Task: estimate the GGA-PBE result for NaSb2 in C2/m, #12.
Answer: average volume per atom 33.4 A^3/atom

Q: What does GGA-PBE give for CsSn2Cl5 in I4/mcm, #140 ((001) biaxial strain, ε = +1%)?
A: The average volume per atom is 33.3 A^3/atom.
Measurements on unstrained CsSn2Cl5 (I4/mcm) find a volume of 30.91 Å³/atom (diffraction).